Computed values

PbH₄ in C2/c, monoclinic was studied in HSE06+D3(BJ), where its theoretical Eg (direct) equals 4.864 eV.
Within r2SCAN meta-GGA, Co₃Zn₂B₂ in Cmmm, orthorhombic (spins ferromagnetic) is found to have a DOS near EF (about ±0.4 eV) of 0.388 states/eV per atom, a spin polarization near the Fermi level of -19.92 % and a maximum site-projected spin moment of 1.586 μ_B.
FeMnNi₃ in Cmcm, orthorhombic was studied in PET-OMat-S (machine-learned potential), where its heat of formation equals -0.04 eV atom⁻¹.
ordered MgS₀.₆Te₀.₄ in Immm, orthorhombic was studied in DFT-LDA, where its volume per atom equals 20.6 Å³/atom.
TiMoTaSe₆ in P3m1, trigonal was studied in optB88-vdW (remark: doubtful: it includes the strain energy of another functional's geometry), where its heat of formation equals -0.79 eV atom⁻¹.
Within HSE06 hybrid DFT, Ba2YAgO4 in P4/mmm (at 10 GPa) is found to have a volume strain εV of -9.614 %.
Within MACE-MPA-0 (machine-learned potential), Li₅PSe in P4/mmm, tetragonal (remark: without LO-TO splitting) is found to have a maximum zone-center phonon frequency (no LO-TO splitting) of 445 cm⁻¹.
La₉Ni₂Sn₃ in P3̄m1, trigonal was studied in r2SCAN meta-GGA, where its volume per atom equals 31.0 Å³/atom.
TiMo₂S₂Se₄ in P3m1, trigonal was studied in r2SCAN+D3(BJ), where its DOS near EF (about ±0.2 eV) equals 0.256 states/eV per atom.
Within MACE-MPA-0 (machine-learned potential), ZrPtO4 in I41md is found to have a heat of formation of -2.01 eV atom⁻¹.
Within r2SCAN meta-GGA, an atomically thin sheet of WMoS₃Te (+3.2% biaxial strain in its plane) is found to have a mean nearest-neighbor separation of 2.479 Å, a z_max − z_min of the atomic positions of 3.417 Å, a smallest first-neighbour distance of sulfur of 2.417 Å and a longest S–X distance (X = first-shell neighbor) of 2.456 Å.
Ta₂Al in I4/mmm, tetragonal was studied in OFR2, where its DOS near EF (about ±0.2 eV) equals 0.944 states/eV per atom and its Fermi velocity averaged over the Fermi surface equals 3.033 10⁵ m/s.
Within HSE06 hybrid DFT, Cu₂ZnGa₂S₅ in Cm, monoclinic (-1.2% biaxial strain in the (010) plane) is found to have a theoretical Eg (direct) of 1.762 eV.
Within r2SCAN meta-GGA, Ba₃SrNb₂O₉ in P3̄m1, trigonal (+1.2% uniaxial strain along [11-20]) is found to have a volume per atom of 15.7 Å³/atom. When unstrained Ba3SrNb2O9 (P63/mmc) is measured, the volume is 16.33 Å³/atom (diffraction).
Within rev-vdW-DF2, NbMoS₄ in R3m, rhombohedral (at 4.5 GPa) (remark: doubtful: the average over energy may be far from the value at the Fermi level itself, and can even change the other way) is found to have a DOS near EF (about ±0.2 eV) of 0.417 states/eV per atom.
HfZr₄Zn in P4/mmm, tetragonal was studied in DFT (PBEsol), where its heat of formation equals -0.07 eV atom⁻¹.
Within WC, LaCoO3 in P4/mbm is found to have a DOS near EF (about ±0.2 eV) of 0.823 states/eV per atom, a spin polarization near the Fermi level of -78.03 % and a maximum site-projected spin moment of 1.289 μ_B.
Y₂Ni₄AlSi₃ in P4̄m2, tetragonal (+1.6% biaxial strain in the (001) plane) was studied in r2SCAN meta-GGA (remark: doubtful), where its DOS near EF (about ±0.2 eV) equals 0.491 states/eV per atom.
Within r2SCAN meta-GGA, La2Ni2O5 in C2/c is found to have a smallest first-neighbour distance of lanthanum of 2.390 Å and a longest La–X distance (X = first-shell neighbor) of 3.070 Å.
Within r2SCAN meta-GGA, SnTiO₃ in I4/m, tetragonal is found to have a reciprocal of the direction-averaged inverse hole effective mass of 0.782 m_0.
PrCoSi in P4/nmm, tetragonal was studied in HSE06 hybrid DFT, where its maximum site-projected spin moment equals 1.908 μ_B.
Fe₅Co₂Pd in I4̄m2, tetragonal was studied in MACE-MPA-0 (machine-learned potential) (remark: without LO-TO splitting), where its maximum zone-center phonon frequency (no LO-TO splitting) equals 257 cm⁻¹.
VS₂H in R3m, rhombohedral was studied in rVV10, where its bulk elastic modulus equals 57 GPa.
Within DFT (PBEsol), CrCdO₂ in R3̄m, rhombohedral is found to have a magnetic moment of 0.62 μB per atom.
Within HSE06 hybrid DFT, Na₂SiSe₃ in Cmc2₁, orthorhombic is found to have a CBM effective mass of 0.30 m_0.
Within HISS+SOC, AtIBr₂ in Cmc2₁, orthorhombic (remark: doubtful) is found to have a CBM effective mass of 0.48 m_0.
Fe₉Mo₃Co₂ in Amm2, orthorhombic (at 10 GPa) was studied in DFT (PBEsol), where its DOS near EF (about ±0.4 eV) equals 1.086 states/eV per atom, its spin polarization near the Fermi level equals -17.20 % and its maximum site-projected spin moment equals 2.362 μ_B.
Within HISS, Mg₅Zn in Amm2, orthorhombic is found to have a volume per atom of 21.3 Å³/atom.
Within DFT (PBEsol), SrCu in Pm3̄m, cubic is found to have a bulk elastic modulus of 34 GPa.
Ba₂WO₅ in Pnma, orthorhombic (+1% biaxial strain in the (001) plane) was studied in HSE06 hybrid DFT, where its volume per atom equals 15.5 Å³/atom.
Within WC, FePd3 in Pmmn (spins up-down-up-down) is found to have a maximum site-projected spin moment of 3.288 μ_B and a ΔE vs. the FM-start solution of 157.3 meV per Fe atom. In experiments on FePd3 (Cu3Au type, Pm-3m), the ordered moment is 3.1 μB (for Fe, atomically ordered, neutron diffraction).
Within SevenNet-l3i5 (machine-learned potential), MgNdNi₂P₂ in P3̄m1, trigonal is found to have a shear modulus (VRH average) of 50.51 GPa, a VRH Young's modulus of 134.3 GPa, a single-crystal elastic constant C11 of 230.9 GPa, a single-crystal elastic constant C12 of 105.7 GPa, a single-crystal elastic constant C13 of 101.1 GPa and a single-crystal elastic constant C33 of 144.7 GPa.